Calculated properties

KSnCl3 (Cmc21)
functional: r²SCAN+rVV10
cell volume per atom: 29.2 Å³ per atom

CuGaO2, doped with 10^20.2 cm⁻³ Mg, grown at 1100 °C with anion share 0.6 and copper share 1
functional: r²SCAN
remark: in holes, at the solubility limit
common logarithm of the doping limit per cubic centimetre: 21.50

fourfold vacancy beside Sr in HfO2 at Δμ(O) = −3 eV
functional: HSE06
trap depth of the first electron: 1.85 eV
relaxation energy for the first trapped electron: 1.20 eV

monoclinic Co2Mg3O6 (C2/m, monoclinic)
functional: r2SCAN
magnetic moment: 0.00 μ_B/atom

monoclinic AlCsS2 (C2/c, monoclinic), P_S defect
functional: the study of a defect (r²SCAN+rVV10, against HSE06's band edges)
defect formation energy at mid-gap under the most favorable growth conditions: 1.01 eV

tetragonal ditantalum silicide (I4/mcm, tetragonal), (211)-oriented surface
functional: r2SCAN
WF: 4.39 eV

orthorhombic silver aluminate (Pna21, orthorhombic)
functional: HSE06
computed lowest direct bandgap: 2.64 eV

trigonal Re3W3Zr2Y (P-3m1, trigonal), (0001)-oriented surface
functional: r2SCAN
WF: 2.50 eV

hexagonal zirconium thallium carbide (P63/mmc, hexagonal)
functional: r²SCAN+rVV10
enthalpy of formation: -0.78 eV atom⁻¹

norsethite barium magnesium carbonate (R-3c, rhombohedral)
functional: HSE06+D3
cell volume per atom: 12.0 Å³ per atom
experiment: BaMg(CO3)2 (R32): volume 12.21 Å³/atom (diffraction)

Ca3Ir4Ge4 (I-43m)
functional: r²SCAN+rVV10
enthalpy of formation: -0.73 eV atom⁻¹

orthorhombic Al2PdLu (Cmcm, orthorhombic)
functional: PBEsol
D_calc: 7.79 g/cm³
total density of states (TDOS) at E_F: 0.42 per eV per atom